Simulation summary

PET-OMat-S (machine-learned potential) run on LuLaH4 (P4/mmm), m/n superlattice, m = 1, n = 1 finished: V/N = 12.6 Å³ per atom
DFT (PBEsol) run on Sn2CdPbSe4 (P2/m), +1.5% [100] uniaxial strain finished: V/N = 26.0 Å³ per atom
SevenNet-0 (machine-learned potential) run on SnLi2Se3 (Imm2) finished: V/N = 26.1 Å³ per atom; vs observed: SnLi2Se3 (Cc): volume 25.08 Å³/atom (173 K, diffraction)
DFT (PBEsol) run on In5Sb3Se3 (Pmm2) finished: V/N = 33.5 Å³ per atom
hybrid DFT (HSE06) run on chromium nitride (I4/mmm) finished: V/N = 8.9 Å³ per atom; vs observed: CrN (Fm-3m): volume 8.92 Å³/atom (diffraction)
AM05 run on monoclinic HfO2 (P21/c), at 6 GPa finished: V/N = 11.0 Å³ per atom; vs observed: HfO2 (P21/c) at ambient pressure: volume 11.53 Å³/atom (diffraction)
DFT (PBEsol) run on K5H4Br (Immm) finished: V/N = 25.5 Å³ per atom
MS2 run on Mg2CaNP (P4/mmm) finished: V/N = 16.4 Å³ per atom
CHGNet 0.3.0 (machine-learned potential) run on rhombohedral aluminum carbide, -3% [1-100] uniaxial strain finished: V/N = 11.5 Å³ per atom; vs observed: unstrained Al4C3 (R-3m): volume 11.42 Å³/atom (diffraction)
MACE-MPA-0 (machine-learned potential) run on TlAgSSe (I2_12_12_1) finished: V/N = 28.2 Å³ per atom
DFT (PBEsol) run on Pb5C4Ge (I-4m2), +1% biaxial strain in the (001) plane finished: V/N = 21.0 Å³ per atom
DFT (LDA) run on SnIn3 (I4/mmm) finished: V/N = 25.0 Å³ per atom